First-principles data

Task: estimate the rev-vdW-DF2 result for Ge2TeSe (#26) (-3.6% uniaxial strain along [100]).
Answer: theoretical band gap 0.35 eV

Q: What does GGA-PBEsol give for Sn7Se6Te (C2/m)?
A: The formation energy is -0.42 eV/atom.

Q: What does GFN1-xTB (tight binding) give for CoNiSi4 (#166) (+2% biaxial strain in the (0001) plane)?
A: The energy relative to the unstrained cell is 6.934 meV/atom and the mean in-plane stress, positive in tension is 3.691 GPa.

Q: What does rev-vdW-DF2 give for W2Mo2Se3Te5 (#6) (+1.5% uniaxial strain along [010])?
A: The density of states within about 0.4 eV of the Fermi level is 0.319 states/eV per atom, the energy relative to the unstrained cell is 1.933 meV/atom and the uniaxial stress, positive in tension is 1.377 GPa.

Task: estimate the GGA-PBE result for MgCdCo4O6 (#156).
Answer: volume 12.6 Å³/atom

Q: What does MEAM (force field) give for face-centered cubic palladium?
A: The shear modulus (Hill average) is 49.75 GPa, the Young's modulus (Hill average) is 137.6 GPa, the elastic constant C11 is 234.7 GPa, the elastic constant C12 is 176.8 GPa, the elastic constant C44 is 71.52 GPa and the Poisson's ratio (Hill average) is 0.383.
Experimentally, it has a shear modulus of 43.6 GPa (fcc), a Young's modulus of 123 GPa (polycrystal, conventional grain size), a C11 of 234.1 GPa (0 K, low-temperature limit), a C12 of 176.1 GPa (0 K, adiabatic), a C44 of 71.37 GPa (single crystal, 293 K, ultrasonic) and a Poisson's ratio of 0.39 (polycrystal, 295 K).

Task: estimate the GGA-PBE result for RuCo5 (#10) (+0.5% uniaxial strain along [010]).
Answer: volume 11.5 Å³/atom

Task: estimate the PW91 result for Cu3In (#164) (at 4 GPa) (remark: doubtful).
Answer: density of states within about 0.2 eV of the Fermi level 0.297 states/eV per atom

Q: What does r²SCAN give for Ba2BiTaO6 (#123)?
A: The volume is 15.9 Å³/atom.

Q: What does LDA give for Rb2BiNbO6 (#225)?
A: The volume is 13.8 Å³/atom.

Task: estimate the r²SCAN result for HgV2P4O14 (P-1) (-3% biaxial strain in the (010) plane, other dimensions held).
Answer: mean distance to the nearest neighbour 1.586 Å, shortest distance from V to its first shell of neighbours 1.911 Å and longest distance from V to its first shell of neighbours 2.063 Å

Task: estimate the rev-vdW-DF2 result for β-tin(II) sulfide (#63).
Answer: volume 24.1 Å³/atom
In experiments on SnS (Pnma), the volume is 24.54 Å³/atom (diffraction).